First-principles data

According to r²SCAN+rVV10, LiCuCr2Se4 (R3m) has a formation energy per atom of -0.84 eV/atom.
According to GGA-PBE, Ta3CoB4 (Immm) has a shear elastic modulus of 169 GPa and a Young's modulus of 416 GPa.
According to HSE, Rb2Ba(O2)2 (Ibam) has a theoretical smallest direct gap of 4.49 eV.
At the r²SCAN+rVV10 level, K3La3Te2S4 (R-3m) shows a formation energy per atom of -2.02 eV/atom.
At the r²SCAN level, Ti2InB2 (P63/mmc) shows a net spin moment of 0.00 μB/atom.
At the HSE level, CuZn2AlSe4 (I-42m) shows a mean atomic volume of 22.5 Å3/atom.
At the r²SCAN+U fit to orders, Monte Carlo level, Sr2CoCrO5 (Ima2) (transition: Néel) shows a Néel temperature from energy mapping of 273 K.
According to G0W0 from r²SCAN (with r²SCAN's spin-orbit coupling added), FrBiF6 (Fm-3m) has a theoretical lowest direct energy gap at the G0W0 level including spin–orbit interaction of 8.45 eV and a theoretical minimum direct gap minus fundamental gap from G0W0 with spin-orbit coupling of 0.41 eV.
At the r²SCAN+rVV10 level, HgMn4Te4 (I4/mmm) shows a net spin moment of 0.00 μB/atom.
According to r²SCAN+rVV10, CsMnFeTe3 (C2221) has a crystal density of 5.33 g/cm³, a formation energy ΔE_cp relative to the most competing phases of 70 meV/atom and an E_coh of 3.38 eV/atom.
At the r²SCAN level, Li4EuP2 (R-3m) shows a formation energy per atom of -0.96 eV/atom.
At the r²SCAN level, La2CuTiO6 (P21/c) shows an average discharge voltage to a 0.05 V cutoff vs. Li metal of 0.93 V, a lithium storage capacity with a lower cutoff voltage of 0.05 V of 331 mAh/g and a ΔV/V_0 after Li uptake to a lower cutoff of 0.05 V of 48 %.
According to r²SCAN, Th2Pt3Si5 (Ibam) has a theoretical bandgap of 0.00 eV.
According to r²SCAN, NiFeF7 (P-1) has a net spin moment of 0.00 μB/atom.
According to r²SCAN, TlCdVO4 (R3) has a mean atomic volume of 19.1 Å3/atom.
At the r²SCAN+rVV10 level, Mg7Zr2S11 (C2/m) shows a crystal density of 3.04 g/cm³, a formation energy ΔE_cp relative to the most competing phases of 42 meV/atom and an E_coh of 4.61 eV/atom.
At the r²SCAN level, MnFeCo2 (F-43m) shows a mean atomic volume of 11.6 Å3/atom.
At the r²SCAN level, Ni2ZnSe (I4/mmm) shows a mean atomic volume of 12.8 Å3/atom.
According to r²SCAN+U, 12R-Ba4CeMn3O12 has a crystal density of 6.19 g/cm³ and a formation energy ΔE_cp relative to the most competing phases of -9 meV/atom.
At the r²SCAN+rVV10 level, RbCrCl3 (C2/c) shows a crystal density of 3.15 g/cm³, a formation energy ΔE_cp relative to the most competing phases of 17 meV/atom and an E_coh of 3.54 eV/atom.
At the derived from the RPA on formation and cohesion (on PBEsol's orbitals) level, CrB-type SrSi (Cmcm) shows an energy of formation of the compound per atom of strontium at the RPA level of -0.99 eV.
According to r²SCAN+rVV10, brucite-type Fe(OH)2 has a mean atomic volume of 8.1 Å3/atom. In experiments on Fe(OH)2 (Cmcm), the volume is 7.45 Å³/atom (diffraction).
At the GGA-PBE level, La3Mg4Ag2 (P-6) shows a mean atomic volume of 27.5 Å3/atom.
According to GGA-PBEsol, CsFeUO5 (P-3m1) has a formation energy per atom of -2.32 eV/atom.
According to GGA-PBE, cubic SrHfO3 has a net spin moment of 0.00 μB/atom.
According to r²SCAN+U, Li2Ni3AsO8 (R-3) has a mean atomic volume of 9.6 Å3/atom.
According to r²SCAN, Lu2Tl (P63/mmc) has a formation energy per atom of -0.29 eV/atom.
According to r²SCAN+rVV10, LiTl4Cl5 (P4/m) has a formation energy per atom of -1.36 eV/atom.
According to r²SCAN, MnRuF5 (C2/c) has a crystal density of 4.38 g/cm³, a formation energy ΔE_cp relative to the most competing phases of 65 meV/atom and an E_coh of 4.27 eV/atom.
According to r²SCAN, Li2CeBeO4 (I-42m) has a net spin moment of 0.00 μB/atom.
According to r²SCAN+rVV10, KLiNiSe2 (I-4m2) has a crystal density of 4.04 g/cm³, a formation energy ΔE_cp relative to the most competing phases of 64 meV/atom, an E_coh of 3.51 eV/atom and a DOS at E_F of 0.30 per eV per atom.
According to r²SCAN+rVV10, LiVF3 (Fdd2) has a crystal density of 3.49 g/cm³ and an E_coh of 4.89 eV/atom.